First-principles data

EAM (force field) gives MgAg2Al2 (space group C2/m) (remark: doubtful: it relaxed to a cell whose proportions differ from the given one's by over 8%) a volume of 18.3 Å³ per atom.

HISS gives Ta2TiWSi4 (space group Pmm2) a volume of 15.0 Å³ per atom.

DFT (LDA) gives cubic Al2Pd (space group Fm-3m, no. 225) a volume of 16.6 Å³ per atom.

DFT-PBEsol predicts that trigonal K2Rb3CsAs2 (space group P3m1, no. 156) (ε_[0001] = +2%, uniaxial) has a volume of 40.9 Å³ per atom.

HSE12 predicts that Mg2Pd3Sb (space group P-3m1) has a volume of 16.5 Å³ per atom.

DFT-PBEsol predicts that orthorhombic HgCdPd2Y2Ge4 (space group C222, no. 21) has a volume of 19.1 Å³ per atom.

HISS predicts that CoGaGe (space group F-43m) has a volume of 14.1 Å³ per atom.

rVV10 predicts that Bi2Sb2SSeTe4 (space group Cm) (+1% uniaxial strain along [001]) has a volume of 32.5 Å³ per atom.

MS2 predicts that hexagonal AlNb (space group P63/mmc, no. 194) has a volume of 17.3 Å³ per atom.

DFT-r2SCAN predicts that α-SnTe has a volume of 32.8 Å³ per atom. Experimentally, SnTe (Fm-3m) has a volume of 31.45 Å³/atom (diffraction).

r²SCAN+SOC predicts that tetragonal Bi4Pd4Zr3 (space group I-42m, no. 121) has a volume of 24.3 Å³ per atom.

DFT (LDA) gives trigonal PtB (space group P-3m1, no. 164) a volume of 11.2 Å³ per atom. In the lab, PtB (P63/mmc) shows a volume of 9.91 Å³/atom (diffraction).

DFT-PBEsol predicts that ilmenite-type MgGeO3 (space group R-3) (-0.5% uniaxial strain along [0001]) has a volume of 9.7 Å³ per atom. Measurements on unstrained MgGeO3 (R-3) find a volume of 9.67 Å³/atom (diffraction).

DFT-r2SCAN gives trigonal Zn4Cd2S3Te3 (space group P3m1, no. 156) a volume of 25.9 Å³ per atom.

DFT-r2SCAN predicts that Ba2Ag2PAs (space group Amm2) has a volume of 27.0 Å³ per atom.

DFT-PBEsol gives Ta3Ir5 (space group Amm2) a volume of 15.2 Å³ per atom.